Simulation summary

BaAgCu (P-6m2)
functional: BLYP
cell volume per atom: 28.9 Å3/atom

Cu$_3$NiY$_4$ (P4/mmm)
functional: HSE06
cell volume per atom: 20.8 Å3/atom

wurtzite InSb (P6$_3$mc), -3% biaxial strain in the (0001) plane
functional: HSE06
cell volume per atom: 33.5 Å3/atom
measured: unstrained InSb (F-43m): volume 33.98 Å³/atom (diffraction)

Hg$_5$SSe$_3$Te (R3m)
functional: PET-MAD-S 1.6 (machine-learned potential)
cell volume per atom: 30.1 Å3/atom

Cu$_4$ScY$_3$ (P4/mmm)
functional: HSE06
cell volume per atom: 20.3 Å3/atom

TiBaO$_3$ (C222$_1$)
functional: GAM
cell volume per atom: 14.2 Å3/atom
measured: TiBaO3 (R3m): volume 12.85 Å³/atom (diffraction)

SnGe (Pmma), at 2 GPa
functional: SOGGA
cell volume per atom: 27.3 Å3/atom

Ga$_2$PtRh$_3$ (P2/m), +1% biaxial strain in the (001) plane
functional: HISS
cell volume per atom: 13.9 Å3/atom

Ta$_2$Hf$_2$CN$_3$ (P3m1)
functional: HSE06
cell volume per atom: 11.2 Å3/atom

Zn$_2$AgAu$_2$Sr (P$\bar{3}$m1)
functional: PBEsol
cell volume per atom: 20.0 Å3/atom

GaCd$_2$LiTe$_4$ (I$\bar{4}$2m), at 1.5 GPa
functional: PET-OMat-S+D3(BJ) (machine-learned potential)
cell volume per atom: 30.6 Å3/atom

Ba2SrLa3Ca6 (I4mm)
functional: r2SCAN
cell volume per atom: 46.0 Å3/atom

In5GaN2Bi4 (C2)
functional: HSE06
cell volume per atom: 26.8 Å3/atom

ZrRh2Ni (P4/mmm)
functional: SevenNet-l3i5 (machine-learned potential)
cell volume per atom: 15.0 Å3/atom

Ba$_3$SSe$_2$ (P$\bar{3}$m1)
functional: PBEsol
cell volume per atom: 33.9 Å3/atom

CdMg$_3$Se$_4$ (P$\bar{4}$3m)
functional: r2SCAN
cell volume per atom: 26.8 Å3/atom